Calculated properties

formula  symmetry  system  method  remark  result  measured
NaCl-type sodium bromide  -  -  DFT (PBEsol)  -  average volume per atom 25.9 Å³/atom  volume 26.64 Å³/atom (diffraction)
monoclinic zirconia(0 0 1) slab  P2₁/c, No. 14  7.8 Å thick film  DFT (PBEsol)  -  electron affinity χ 3.29 eV  ZrO2 (phase not stated): electron affinity 2.4 eV
CsCl-type MgRh  Pm-3m  (110) surface, 8.8 Å film  DFT (PBE)  -  nearest-neighbor distance averaged over all atoms 2.672 Å; extent of the slab's atomic coordinates along the surface normal 6.790 Å; shortest interatomic distance d_min 2.641 Å  -
Ti₂CN  R-3m, No. 166  neutral carbon interstitial (Cᵢ), 28-atom cell, μ_i = μ_i(pure element)  WC  doubtful: it includes the strain energy of another functional's geometry  formation energy E_f 5.59 eV  -
2H-WSSe  -  -  DFT-LDA  -  average volume per atom 18.3 Å³/atom  -
cupric oxide (CuO)  P4₂/mmc, No. 131  nitrogen-for-oxygen substitution (N_O), substituted fraction x = 1/16  DFT (PBEsol)  -  energy of substitution 2.49 eV  -
Hg₆Se₅Te  P3m1, No. 156  neutral mercury vacancy (V_Hg) (site 3 of 6), 36-atom cell, μ_i = μ_i(pure element)  MACE-MPA-0 (machine-learned potential)  -  formation energy E_f 1.18 eV  -
Cd₃F₂Br₄  I4/mmm, No. 139  -  DFT (PBE)  -  calculated band gap 1.72 eV  -
BeGeAs2  R3m  (11-20) surface, 5.7 Å film  revPBE  -  E_vac − E_F 5.08 eV  -
In₂ScGaAl₄O₁₂  P1, No. 1  -  mBJ  -  average electron effective mass 0.46 mₑ  -
nickel (Ni)  Fm-3m, No. 225  (1 1 1)-oriented surface, 6.0 Å thick film  DFT (PBE)  doubtful  net magnetization 0.70 Bohr magnetons per atom  -
LaY₃N₄  Cmmm, No. 65  neutral nitrogen vacancy (V_N) (next to 1 La and 5 Y), 32-atom cell, μ_i = μ_i(pure element)  PET-OMat-S+D3(BJ) (machine-learned potential)  -  formation energy E_f 3.30 eV  -
SnSi₃CGe₃(0 1 0) slab  Cm, No. 8  3.8 Å thick film  DFT (PBE)  -  valence band maximum below the vacuum level 4.90 eV  -
GeSiO₄(0 1 0) slab  P2₁/c, No. 14  8.6 Å thick film  DFT (PBEsol)  -  valence band maximum below the vacuum level 8.43 eV  -
manganese (Mn)  Fm-3m, No. 225  (1 1 0)-oriented surface, 13.5 Å thick film  r2SCAN meta-GGA  doubtful  calculated band gap 0.00 eV  bulk Mn (P4132): band gap 0 eV (a metal, no gap)
TiNiSi2  P4/mmm  neutral Ti vacancy, 32-atom cell  DFT-LDA  -  DOS within ~0.4 eV of E_F 0.519 states/eV per atom  -